Calculations on nickel monosilicide in Pmmn with DFT-r2SCAN yield a lattice parameter a of 2.991 angstrom, a b-axis length of 3.251 angstrom, a unit cell dimension c of 4.663 angstrom, a density of 6.357 g/cm^3, an average nearest-neighbor distance of 2.329 angstrom and a smallest first-neighbour distance of nickel of 2.329 angstrom. When NiSi (Pmmn) is measured, a = 3.021 Å (synchrotron powder XRD, on the paper's own axes). When NiSi (orthorhombic, Pnma) is measured, the density is 5.92 g/cm³ (theoretical density). Calculations on PbCo2LaSi in I4mm with DFT-PBEsol yield a C33 of 113.8 GPa, a C44 of 70.61 GPa, a ν_VRH of 0.284, a polycrystalline longitudinal sound velocity of 4.399 km/s, a polycrystalline transverse sound velocity of 2.417 km/s and a Debye temperature ΘD from the average sound velocity of 304.2 K. With rVV10, we obtain for MoHfS4 in C2/c a lowest optical-branch frequency at the BZ center (negative for an imaginary mode) of -126.7 1/cm. Calculations on PdKRbBr2Cl2 in P2/m with DFT-HSE06 yield a mean nearest-neighbor distance dNN(Br) of 2.450 angstrom and a mean nearest-neighbor distance dNN(Cl) of 2.312 angstrom. Calculations on PbTe3 in P4/mmm (using the SnTe3 cell parameters) with r2SCAN+SOC (remark: doubtful) yield a DOS near EF (about ±0.2 eV) of 0.447 states/eV per atom. With DFT-r2SCAN, we obtain for B20 RhSi in P213 a theoretical Eg of 0.00 eV. Calculations on LaYO3 in R32 with r2SCAN+D3(BJ)-ATM yield a theoretical Eg of 4.41 eV. Calculations on TiZrBSe in P-6m2 with MACE-MPA-0 (machine-learned potential) yield a cell volume per atom of 16.2 Å³/atom. With LAK, we obtain for chalcopyrite zinc tin nitride a cell volume per atom of 14.0 Å³/atom. With MEAM (force field), we obtain for NiV2 in Fmmm (-1% (010) biaxial strain) (remark: doubtful: it relaxed to a cell whose proportions differ from the given one's by over 8%) a lowest optical-branch frequency at the BZ center (negative for an imaginary mode) of 116.0 1/cm. Calculations on wurtzite BeTe in P63mc (+1.5% biaxial strain in the (11-20) plane, other dimensions held) with DFT-HSE06 yield a theoretical minimum direct energy gap of 3.497 eV, an E(ε) − E(0) of 4.596 meV/atom and a direction-averaged in-plane stress σip (positive for tension) of 2.200 GPa. Experiment gives unstrained BeTe (F-43m) a smallest direct gap of 4.1 eV (298 K). Calculations on MgCa2Se3 in P-3m1 with DFT-r2SCAN (remark: without LO-TO splitting) yield a highest phonon wavenumber at q = 0 (without LO–TO splitting) of 290 1/cm. With r2SCAN+rVV10, we obtain for BGaAl3As5 in Imm2 a ΔEf of -0.34 eV/atom. With DFT-PBEsol, we obtain for Zn5Se4Te in Imm2 a me* of 0.09 m_0. With DFT-r2SCAN, we obtain for cobalt monogermanide in Pnma a cell volume per atom of 12.8 Å³/atom. Calculations on NiMo2 in I4/mcm (using the Ta2Ni cell parameters) with DFT-PBEsol yield a DOS near EF (about ±0.2 eV) of 1.140 states/eV per atom. With DFT-PBEsol, we obtain for ordered Ba0.5Sr0.5IrGe3 in Amm2 a lowest optical-branch frequency at the BZ center (negative for an imaginary mode) of 81.20 1/cm. With TM, we obtain for BiTiS2 in P-6m2 a DOS near EF (about ±0.2 eV) of 0.490 states/eV per atom, a mean Fermi velocity ⟨vF⟩ of 4.916 10⁵ m/s, a spin polarization near the Fermi level of -7.66 % and a maximum spin magnetic moment on a single atom of 0.504 μB. Calculations on HgGeS in P3m1 (+2.4% (0001) biaxial strain) with optB86b-vdW yield an E(ε) − E(0) of 3.821 meV/atom and a direction-averaged in-plane stress σip (positive for tension) of 0.905 GPa. With DFT-r2SCAN, we obtain for Ta3WNi2 in Fmm2 a ΔEf of -0.17 eV/atom. With DFT-HSE06, we obtain for HfCd6O8 in Fm-3m a lowest optical-branch frequency at the BZ center (negative for an imaginary mode) of 53.27 1/cm. Calculations on ordered CdS0.5Se0.25Te0.25 in Amm2 with DFT-PBEsol (remark: without LO-TO splitting) yield a highest phonon wavenumber at q = 0 (without LO–TO splitting) of 264 1/cm. Calculations on SrP in P-62m with DFT-PBEsol (remark: without LO-TO splitting) yield a highest phonon wavenumber at q = 0 (without LO–TO splitting) of 424 1/cm. With r2SCAN+rVV10, we obtain for FeMn2Si in F-43m (remark: not the ground state) a cell volume per atom of 11.9 Å³/atom. With DFT-HSE06, we obtain for AlCuAu2 in Cmmm (using the Pd2CuAl cell parameters) a DOS near EF (about ±0.2 eV) of 0.218 states/eV per atom and a mean Fermi velocity ⟨vF⟩ of 12.20 10⁵ m/s. With HSE06+D3(BJ), we obtain for ordered Ta3Te1.5S0.5 in Amm2 ([010] axis strained uniaxially by -1%) a theoretical Eg of 0.00 eV. Calculations on ordered In0.5Al0.5BN2 in Pm ([001] axis strained uniaxially by -2.25%) with revPBE0 yield a theoretical Eg of 4.44 eV. With WC, we obtain for InIrRuHf in F-43m a DOS near EF (about ±0.2 eV) of 0.126 states/eV per atom. With PET-OMat-S (machine-learned potential), we obtain for SrAgSn3 in I4mm a ΔEf of -0.33 eV/atom. Calculations on ordered GaP0.2As0.6Sb0.2 in Imm2 with r2SCAN0 yield a theoretical Eg of 1.98 eV. Calculations on CaAg2Ga4 in I4/mmm with DFT-PBEsol (remark: without LO-TO splitting) yield a highest phonon wavenumber at q = 0 (without LO–TO splitting) of 218 1/cm. Calculations on TiFeCoSi in I-4m2 with DFT-r2SCAN yield a net spin moment of 0.25 μB per atom. Experiment gives TiFeCoSi (F-43m) a saturation moment per atom of 0.3108 μB (magnetometry).